Calculated properties

| crystal | symmetry | system | method | result | experimental value |
|---|---|---|---|---|---|
| fluorite-type CuAl<sub>2</sub> | - | - | GGA-PBEsol | density of states within about 0.2 eV of the Fermi level 0.281 states/eV per atom; mean Fermi velocity 11.40 10⁵ m/s; shear modulus (Hill average) 59.07 GPa; Young's modulus (Hill average) 148.5 GPa; energy relative to the I4/mcm structure -1.29 meV/atom; Poisson's ratio (Hill average) 0.257 | CuAl2 (I4/mcm): shear modulus 41.4 GPa (4.2 K, ultrasonic pulse-echo), Poisson's ratio 0.34 (4.2 K, ultrasonic pulse-echo); CuAl2 (theta phase, I4/mcm): Young's modulus 109.9 GPa (4.2 K, pulse-echo-overlap ultrasound) |
| Ni<sub>3</sub>Si | Pm-3m, no. 221 | - | r²SCAN-L | density of states within about 0.2 eV of the Fermi level 0.581 states/eV per atom; mean Fermi velocity 1.491 10⁵ m/s | - |
| MgCoGa | I4mm | on the lattice of MgRuGa | HSE | density of states within about 0.2 eV of the Fermi level 0.188 states/eV per atom; spin polarisation near the Fermi level -40.87 %; largest spin moment on one atom 1.763 μB | - |
| V<sub>2</sub>NSb | P6<sub>3</sub>/mmc, no. 194 | constrained to the V<sub>2</sub>NAs lattice | GGA-PBEsol | density of states within about 0.2 eV of the Fermi level 0.960 states/eV per atom | - |
| PdNi<sub>2</sub>S<sub>4</sub> | Cmmm, no. 65 | at a pressure of 12 GPa | optB86b-vdW | density of states within about 0.2 eV of the Fermi level 0.561 states/eV per atom | - |
| Ru<sub>3</sub>TaGe<sub>2</sub> | P4/mmm, no. 123 | - | LDA | density of states within about 0.2 eV of the Fermi level 0.576 states/eV per atom | - |
| NiMgP | I4/mmm, no. 139 | - | GGA-PBEsol | density of states within about 0.2 eV of the Fermi level 0.277 states/eV per atom; shear modulus (Hill average) 58.11 GPa; Young's modulus (Hill average) 149.1 GPa; elastic constant C11 191.2 GPa; elastic constant C12 76.49 GPa; elastic constant C13 71.88 GPa | - |
| Rh<sub>2</sub>Ta | Cmcm, no. 63 | (010) in-plane biaxial strain of -1.2% | LDA | density of states within about 0.2 eV of the Fermi level 0.651 states/eV per atom; energy relative to the unstrained cell 5.511 meV/atom; mean in-plane stress, positive in tension -5.118 GPa | - |
| Ga<sub>2</sub>Se<sub>2</sub>Te | R-3m, no. 166 | (0001) in-plane biaxial strain of -0.5% | rVV10 | density of states within about 0.2 eV of the Fermi level 0.318 states/eV per atom; energy relative to the unstrained cell 0.400 meV/atom; mean in-plane stress, positive in tension -0.559 GPa | - |
| AlPd<sub>2</sub>Y | P6<sub>3</sub>/mmc, no. 194 | at a pressure of 12 GPa | HSE12 | density of states within about 0.2 eV of the Fermi level 0.413 states/eV per atom | - |
| NbW4Mo | C2/m | - | LDA | density of states within about 0.2 eV of the Fermi level 0.416 states/eV per atom | - |
| Zn<sub>2</sub>In<sub>2</sub>MgSr | P-3m1, no. 164 | constrained to the SrMgAg<sub>2</sub>Zn<sub>2</sub> lattice | optB88-vdW | density of states within about 0.2 eV of the Fermi level 0.378 states/eV per atom | - |
| SnAg<sub>2</sub>Au<sub>3</sub> | R32, no. 155 | - | HSEsol+SOC | density of states within about 0.2 eV of the Fermi level 0.185 states/eV per atom | - |
| Pt<sub>2</sub>TiS<sub>2</sub>Se<sub>4</sub> | P3m1, no. 156 | at a pressure of 1 GPa | rVV10 | density of states within about 0.2 eV of the Fermi level 0.284 states/eV per atom | - |
| VB<sub>2</sub> | R-3m, no. 166 | constrained to the WB<sub>2</sub> lattice | r²SCAN+rVV10 | density of states within about 0.2 eV of the Fermi level 0.531 states/eV per atom; mean Fermi velocity 4.073 10⁵ m/s | - |
| Sn<sub>2</sub>CuNi<sub>3</sub> | P6/mmm, no. 191 | - | GGA-PBEsol | density of states within about 0.2 eV of the Fermi level 0.517 states/eV per atom; shear modulus (Hill average) 51.67 GPa; Young's modulus (Hill average) 137.2 GPa; elastic constant C11 189.5 GPa; elastic constant C12 113.9 GPa; elastic constant C13 78.93 GPa | - |
| Hf3ZnN | Pm-3m | - | HISS+SOC | density of states within about 0.2 eV of the Fermi level 0.433 states/eV per atom | - |
| CaTiIr2 | P4/mmm | - | HSE | density of states within about 0.2 eV of the Fermi level 0.302 states/eV per atom | - |
| SrSn5 | P6/mmm | on the lattice of SrIn5 | optB86b-vdW | density of states within about 0.2 eV of the Fermi level 0.459 states/eV per atom | - |
| CaCu2Au3 | P6/mmm | - | vdW-DF2 | density of states within about 0.2 eV of the Fermi level 0.401 states/eV per atom | - |
| Zr<sub>2</sub>B | R-3m, no. 166 | - | HSE12s | density of states within about 0.2 eV of the Fermi level 0.445 states/eV per atom | - |
| BaAuSi | P-6m2 | - | HSEsol | density of states within about 0.2 eV of the Fermi level 0.590 states/eV per atom; mean Fermi velocity 5.072 10⁵ m/s | - |
| Cu<sub>2</sub>ScYGe<sub>2</sub> | P3m1, no. 156 | constrained to the YScAu<sub>2</sub>Ge<sub>2</sub> lattice | GGA-PBEsol | density of states within about 0.2 eV of the Fermi level 0.206 states/eV per atom | - |
| Ti2Rh | I4/mmm | - | WC | density of states within about 0.2 eV of the Fermi level 0.464 states/eV per atom; mean Fermi velocity 4.215 10⁵ m/s | - |